PBE0 predicts that GeIr [Pnma, orthorhombic] has a volume per atom of 15.4 Å³/atom. As measured, it has a volume of 15.37 Å³/atom (diffraction). r²SCAN gives Co3S4 [Fd-3m, cubic] a heat of formation of -0.54 eV atom⁻¹. Experimentally, Co3S4 (Fd-3m) has a formation enthalpy of -359.2 kJ/mol (298 K). MS2 predicts that A15 GeNb3 has a heat of formation of -0.35 eV atom⁻¹. LAK predicts that TlAgTe2 [I-4m2] has a heat of formation of -0.04 eV atom⁻¹. In experiments on it, the formation enthalpy is -62.1 kJ/mol, or -0.1609 eV/atom (298 K, EMF). HSE06 predicts that FePS3 [C2/m, monoclinic] (structure from r2SCAN with the rVV10 vdW correction) has a theoretical energy band gap of 2.65 eV. PET-OMat, harmonic, on a structure that the potential relaxed and DFT didn't predicts that CuAs2O4 [P42/mbc] (remark: without LO-TO splitting) has a highest-frequency Γ mode without LO–TO splitting of 744 cm-1. In experiments on it, the highest zone-centre phonon is 806.4 cm⁻¹ (tetragonal trippkeite (schafarzikite type), 295 K, Raman spectroscopy). QSGW with the vertex predicts that orthorhombic LaGaO3 [Pnma] (on the r2SCAN structure) has a theoretical Eg^dir of 7.02 eV. Measurements on it find a band gap of 4.4 eV (orthorhombic perovskite). PBEsol predicts that Cr2K3P3S12 [P21/c, monoclinic] has a cell parameter a of 9.725 Å, a b of 12.302 Å, a c-axis length of 19.268 Å and a unit-cell angle β of 113.76 degrees. r²SCANh gives B19 TiPt [Pmma] a spin contribution to the Ti magnetic moment of 0.41 Bohr magnetons. vdW-DF2 predicts that InNaTe2 [I4/mcm, tetragonal] has a theoretical Eg^dir of 0.48 eV. r²SCAN+D4 predicts that beta-BFe has a bulk modulus B of 243 GPa. When it is measured, the bulk modulus is 248 GPa (powder, X-ray diffraction in a diamond anvil cell to 24 GPa). AM05 predicts that CsCl-type AgSc has a heat of formation of -0.29 eV atom⁻¹. When it is measured, the formation enthalpy is -52.5 kJ/mol, or -0.272 eV/atom.